DFT results

At the r2SCAN+rVV10 level, a neutral vacancy on the C sublattice (next to 4 Mo and 2 W) in WMoC [P2₁2₁2] (24-atom supercell) shows a density of states within about 0.4 eV of the Fermi level of 0.502 states/eV per atom.
According to PBEsol, ScNbO₄ [I4̄m2] has a volume of 13.0 Å³ per atom.
According to revTPSS, a thin (010)-oriented layer of ordered Hf₀.₅Zr₀.₅O₂ (~7 Å slab cut parallel to the {100} planes of the tetragonal parent structure) has an electron affinity of 2.11 eV.
At the PET-OMat-S (machine-learned potential) level, AgPb [Pm3̄m] shows a shear modulus (Hill average) of 5.68 GPa, a Young's modulus (Hill average) of 16.36 GPa, an elastic constant C11 of 48.53 GPa, an elastic constant C12 of 45.73 GPa, an elastic constant C44 of 12.98 GPa and a Poisson's ratio (Hill average) of 0.442.
At the PBE level, HfSnO₄ [C2/m] shows a volume of 14.3 Å³ per atom.
At the HSE06@PBE level, the (111) surface of vacancy-ordered double perovskite Cs2SnBr6 [Fm-3m] (18.7 Å film) shows an ionization energy of 7.07 eV.
According to LAK, P substituting for Se (site 2 of 4) in TaW2HfSe8 [P-6m2] (4.17% P) has a density of states within about 0.4 eV of the Fermi level of 0.308 states/eV per atom.
According to vdW-DF-cx, TiIrO₄ [Cmmm] has a density of states within about 0.4 eV of the Fermi level of 0.358 states/eV per atom.
At the RPBE level, a two-dimensional (2D) nanosheet of alpha-GeSe (2-layer slab) (remark: doubtful) shows a hole mass (harmonic mean over directions) of 0.213 m_e.
At the vdW-DF-C09 level, ordered Sn₀.₅Ge₀.₂₅Si₀.₂₅ [Cm] shows an energy of mixing from Ge3Si and Sn3Si in the R3m structure of 6.022 meV/atom.
According to MACE-MPA-0 (machine-learned potential), a neutral vacancy on the Pd sublattice in CoPd [R3̄m] (supercell size: 32 atoms, chemical potential limit: Co-rich) has a formation energy of 1.77 eV.
According to PBE, LaCo2As2 [I4/mmm] has a volume of 17.5 Å³ per atom. In experiments on LaCo2As2 (I4/mmm), the volume is 17.21 Å³/atom (298 K, diffraction).
According to PBEsol, Al₃As₂Sb [Imm2] has a transverse speed of sound in a polycrystal of 2.998 km/s and an elastic Debye temperature of 340.4 K.
At the PBEsol level, the (010) surface of Ni₂Cu₃Al₅ [Cm] (4.0 Å thin film) shows a density of states within about 0.2 eV of the Fermi level of 0.499 states/eV per atom.
According to PBEsol, KTlCr₂F₆ [Fm3̄m] has a theoretical gap between filled and empty levels of 0.000 eV.
According to rev-vdW-DF2, a two-dimensional (2D) nanosheet of CdSnI₃Br [Cm] (number of layers: 1) has an electron effective mass of 0.43 electron masses.
At the GW (G0W0@PBE) level, AlN [F-43m] shows a theoretical band gap of 4.75 eV. Experimentally, AlN (F-43m) has a band gap of 5.34 eV (zinc blende, indirect).
At the r2SCAN+D3(BJ)-ATM level, Si at the N position in Zr₃N₄ [I4₁/amd] (1 out of 16) (remark: doubtful) shows a theoretical widest gap near the Fermi level of 0.347 eV. As measured, undoped Zr3N4 (cubic (c-Zr3N4), I-43d) has a band gap of 1.6 eV.
At the r²SCAN level, a neutral vacancy on the Al sublattice (site 3 of 7) in Al₇AsSb₆ [R3m] (42-atom supercell) (remark: doubtful: the moment doesn't fit the electron count, so bands are partly filled on this k-mesh) shows a net spin moment of the cell of 1.222 μB and a largest spin moment on one atom of 0.163 μB.
According to PBE, the (010) surface of Ga₆PAs₅ [Cm] (6.1 Å thin film) has an ionization energy of 5.09 eV.
According to r²SCAN, NiRu₃Si₈ [Pm3̄m] (remark: doubtful: it includes the strain energy of another functional's geometry) has an energy of mixing from NiSi2 and RuSi2 in the Fm-3m structure of -50.28 meV/atom.
According to PBE, the (110) surface of L10 CoPt [P4/mmm] (9.4 Å film) has a work function of 5.08 eV.
According to PBE, Cl substituting for S in Cs4SnS4 [P-43m] (1 in 16) has a net spin moment of the cell of 0.999 μB and a largest spin moment on one atom of 0.208 μB.
At the r²SCAN level, the (101) surface of defect stannite ZnIn₂Se₄ [I4̄2m] (15.3 Å thin film) shows a mean distance to the nearest neighbour of 2.488 Å, a distance between the film's outermost nuclei of 14.54 Å and a shortest distance between two atoms of 2.389 Å.